First-principles data

GaAlS3 (C2/m) by PW91 (remark: doubtful) -> hole effective mass (harmonic mean over directions) 0.968 m_0
Bi2InSbTe6 (Pm), sheet, 1 layer by HSE -> calculated E_g 0.74 eV
HfSn₅C₆ (P31m) by GGA-PBEsol -> formation energy per atom 0.71 eV atom⁻¹
beta-RuP4 (P-1), (001) surface, 11.6 Å film by GGA-PBE -> calculated direct gap E_g,dir 0.316 eV; vs experimental value: bulk RuP4 (h, triclinic, P-1): band gap = 0.64 eV (powder, 400 to 550 K, thermal gap, twice the resistivity activation energy, resistivity vs temperature)
2H-molybdenum diselenide, V_Se (q = 0) center, under +3.6% of biaxial strain in the (0001) plane, 24-atom cell, Mo-rich by rev-vdW-DF2 -> defect formation enthalpy ΔH_f 2.38 eV
Si₃CGe₂ (I4̄m2), V_Ge (q = 0) center, 30-atom cell by GGA-PBEsol (remark: doubtful) -> density of states within about 0.4 eV of the Fermi energy 0.078 states/eV per atom
PtPdGeSi (Pmn2₁), (100)-oriented surface, 7.1 Å film by GGA-PBEsol -> γ_surf 1.53 J m-2
MgZn₂O₃ (Cm) by GGA-PBE -> calculated E_g 1.30 eV; vs experimental value: MgZn2O3 (alloy, P63mc): band gap = 3.99 eV (film, optical transmission)
Al₄TeSe₂S (P3m1), As_Se center (site 2 of 2), 1 in 8 by PBE+D3(BJ) -> lattice parameter a 3.789 angstrom, lattice parameter c 16.05 angstrom, average nearest-neighbor distance at the 3-coordinate dopant site 2.413 angstrom, relative change in volume per atom -0.940 %
FeCoB₂ (Pmn2₁) by GGA-PBE -> formation energy per atom -0.37 eV atom⁻¹
NbZrO₄ (P4̄m2), V_O (q = 0) center (10-fold site), 24-atom cell, from the pure elements by GGA-PBE (remark: doubtful: it includes the strain energy of another functional's geometry) -> defect formation enthalpy ΔH_f 4.66 eV
TlYS₂ (R3̄m), V_S (q = 0) center, 28-atom cell by r²SCAN -> average outward displacement of the defect's nearest neighbors 0.144 angstrom, greatest distance moved by any host atom 0.328 angstrom
δ-zinc dichloride, (010)-oriented surface, 15.6 Å film by HSE06@PBE -> calculated direct gap E_g,dir 5.107 eV
SnGeSSe (Pmc2₁) by LDA -> lowest optical-branch frequency at the BZ center (negative for an imaginary mode) 41.95 cm⁻¹
GeBiSbTe₄ (P2₁/m) by rev-vdW-DF2 -> lattice parameter a 7.504 angstrom, lattice parameter b 4.323 angstrom, lattice parameter c 13.95 angstrom, crystal density 6.817 g/cm3, nearest-neighbor distance averaged over all atoms 2.989 angstrom, angle β between the conventional lattice vectors a and c 100.4 deg
HfTaSe₄ (C2/m) by LDA -> formation energy per atom -1.06 eV atom⁻¹
Pt₃Se₄Te₂ (P3m1), In_Pt center (site 3 of 3), 1 in 12 by PET-OMat-S (machine-learned potential) (remark: doubtful: it includes the strain energy of another functional's geometry) -> substitutional energy -0.04 eV
HfZr₂TiO₈ (I4̄2m) by GGA-PBEsol -> lattice parameter a 5.016 angstrom, lattice parameter c 10.37 angstrom
CdInAlO₄ (R3m), (112̄0)-oriented surface, 5.0 Å film by GGA-PBE -> VBM depth below vacuum 5.48 eV
beta-Ti₃Au (Pm3̄n), V_Ti (q = 0) center, 32-atom cell by r²SCAN -> density of states within about 0.4 eV of the Fermi energy 1.089 states/eV per atom
MgCdZn₄O₆ (P3m1), In_Zn center (site 4 of 4), 1 in 12 by PBE+D3 (remark: doubtful: it includes the strain energy of another functional's geometry) -> substitutional energy 0.21 eV
CoRhAl₆ (P6̄m2), Zn_Al center (next to 3 Rh), 1 in 24 by PET-OMat-S (machine-learned potential) -> substitutional energy 0.29 eV
GaAl₂Sb₃ (Imm2), (010)-oriented surface, 19.6 Å film by r²SCAN -> VBM depth below vacuum 4.91 eV
Hf3ZrO8 (I-42m), neutral H interstitial, 24-atom cell, from the pure elements by MACE-MPA-0+D3(BJ) (machine-learned potential) -> defect formation enthalpy ΔH_f 0.63 eV